With DFT-HSE06, we obtain for T′-Nd2CuO4 [I4/mmm, #139] (on the r2SCAN+U structure) (remark: 4f levels left out) a calculated energy band gap of 2.3 eV. With r2SCAN+D4, we obtain for Eu3In2P4 [Pnnm, #58] a net magnetization of 2.3 Bohr magnetons per atom. With r2SCAN with independent particles and HSE06's gap, where absorption reaches 1 per μm, we obtain for K3CdB5O10 [P2_1/c, #14] (on the r2SCAN structure) (remark: by direct transitions alone, 0.27 eV above the indirect gap) a calculated opt. band gap of 5.94 eV. Calculations on V5Ge3 [I4/mcm, #140] with DFT-r2SCAN yield a m_spin(V) of 1.06 Bohr magnetons. Calculations on tetragonal Fe2B [I4/mcm] with HSEsol yield a lattice parameter a of 5.083 Å and a lattice constant c of 4.254 Å. In experiments on it, a = 5.11 Å (body-centered tetragonal). With r2SCANh, we obtain for NaMgF3 [Pnma] a calculated lowest direct bandgap of 9.17 eV. With PBE+D3, we obtain for BaLa2ZnO5 [I4/mcm, #140] an ε∞ of 4.83. With AM05, we obtain for Bi2MnTe4 [R-3m, #166] (remark: in its own antiferromagnetic order) a net magnetization of 0.0 Bohr magnetons per atom. With optB86b-vdW, we obtain for alpha-CsCl [Pm-3m, #221] a transverse optical phonon frequency at the Γ point of 102 cm⁻¹. Measurements on it find a zone-centre TO phonon of 99 cm⁻¹ (infrared reflectivity oscillator fit). Calculations on Li3Al2 [R-3m] with r2SCAN+rVV10 yield an enthalpy of formation of -0.2 eV/atom. With CAM-B3LYP, we obtain for GdScO3 [Pnma] (on the r2SCAN structure) a calculated lowest direct bandgap of 9.41 eV. With DFT-HSE06, we obtain for K2Sn2S5 [C2/c, #15] an enthalpy of formation of -0.8 eV/atom. Calculations on RbAg2SbS4 [P3_221, #154] with PBE0 yield an enthalpy of formation of -0.5 eV/atom. With DFT-PBEsol, we obtain for tephroite (Mn2SiO4) a lattice parameter a of 10.447 Å, a b-axis lattice constant of 6.212 Å and a lattice constant c of 4.878 Å. Experiment gives Mn2SiO4 (Pnma) a = 10.599, b = 6.253, c = 4.901 Å (neutron powder diffraction, on the paper's own axes). With r2SCANh, we obtain for Na3MoO4Cl [P4/nmm, #129] a calculated energy band gap of 5.8 eV. Calculations on orthoferrite YFeO3 with B3LYP yield a volume per atom of 12 Å³/atom. Experimentally, it has a volume of 11.19 Å³/atom (diffraction).